First-principles data

At the DFT-r2SCAN level, La2Ni3ZnSi4 (P-4m2, No. 115) shows a volume of 16.5 Å³ per atom.
According to r²SCAN+rVV10, C3H9Cl4SSb (C2/c, No. 15) has a volume of 14.2 Å³ per atom. As measured, it has a volume of 14.96 Å³/atom (293 K, diffraction).
At the DFT-r2SCAN level, Y3ScNi8 (R3m, No. 160) shows a volume of 14.6 Å³ per atom.
At the DFT-r2SCAN level, La2Pt3 (Immm, No. 71) shows a volume of 23.0 Å³ per atom.
According to DFT-r2SCAN, Ca2PdGa (P21/m) has a volume of 25.3 Å³ per atom.
According to DFT-r2SCAN, Ag7SeS3 (Cm, No. 8) has a volume of 20.7 Å³ per atom.
At the DFT-r2SCAN level, CaPd7Au4 (P-1, No. 2) shows a volume of 16.4 Å³ per atom.
According to DFT-r2SCAN, NdCo3P2 (Pmmn, No. 59) has a volume of 13.7 Å³ per atom.
At the DFT-r2SCAN level, Ce2Y3PuS6 (C2/m, No. 12) shows a volume of 22.4 Å³ per atom.
At the DFT-r2SCAN level, FrRbAg2F5 (P4/mmm) shows a volume of 18.8 Å³ per atom.
At the r²SCAN+rVV10 level, RbZnInCl6 (P-31c) shows a volume of 28.9 Å³ per atom.
According to DFT-r2SCAN, ScRuIrAl (F-43m, No. 216) has a volume of 14.8 Å³ per atom.
At the r²SCAN+rVV10 level, Cs3NdDy2Te6 (C2/m, No. 12) shows a volume of 39.5 Å³ per atom.
According to DFT-r2SCAN, V2Co9Ni (P4/mmm) has a volume of 10.8 Å³ per atom.
According to r²SCAN+U, Li2FeF5 (C2/c, No. 15) has a volume of 10.4 Å³ per atom.
At the r²SCAN+U level, Sr3MnSnO7 (I4mm, No. 107) shows a volume of 13.2 Å³ per atom.